Simulation summary

Calculations on Fe4YCaSi4 (space group P4/mmm) with r2SCAN yield an atomic volume of 16 Å^3/atom.
Calculations on Mn4Y2C5 (space group C2/m) with r2SCAN yield an atomic volume of 12 Å^3/atom.
Calculations on Y7Si3 (space group P6_3mc) with r2SCAN yield an atomic volume of 27 Å^3/atom.
Calculations on Mn4MoTi3 (space group Im-3m) with r2SCAN yield an atomic volume of 13 Å^3/atom.
Calculations on V4O5F7 (space group P1) with r2SCAN+U yield an atomic volume of 12 Å^3/atom.
Calculations on magnesium telluride (space group P4_2/mmc) with r2SCAN+rVV10 yield an atomic volume of 34 Å^3/atom. In experiments on MgTe (P63mc), the volume is 33.00 Å³/atom (diffraction).
Calculations on Ga2Ge7 (space group R-3m) with PBEsol yield an atomic volume of 22 Å^3/atom.
Calculations on SnCaN2 (space group R-3m) with r2SCAN yield an atomic volume of 13 Å^3/atom.
Calculations on MoTa2C2 (space group P4/mmm) with r2SCAN yield an atomic volume of 12 Å^3/atom.
With PBEsol, we obtain for Ni2CoV3Si3 (space group Amm2) an atomic volume of 12 Å^3/atom.
With r2SCAN, we obtain for ZnCuIr2MgY (space group Cm) an atomic volume of 16 Å^3/atom.
Calculations on W3Zr2N6 (space group P6_3/mcm) with r2SCAN+rVV10 yield an atomic volume of 11 Å^3/atom.
With r2SCAN, we obtain for Ti4VMoC3N3 (space group P63mc) an atomic volume of 10 Å^3/atom.
Calculations on Al3CuCo2 (space group P4/mmm) with r2SCAN yield an atomic volume of 12 Å^3/atom.
With HSE06, we obtain for NiYBaO4 (space group Pnma) an atomic volume of 13 Å^3/atom.
Calculations on iron orthosilicate (space group I-42d) with r2SCAN yield an atomic volume of 12 Å^3/atom. Experimentally, Fe2SiO4 (Pnma) has a volume of 10.94 Å³/atom (153 K, diffraction).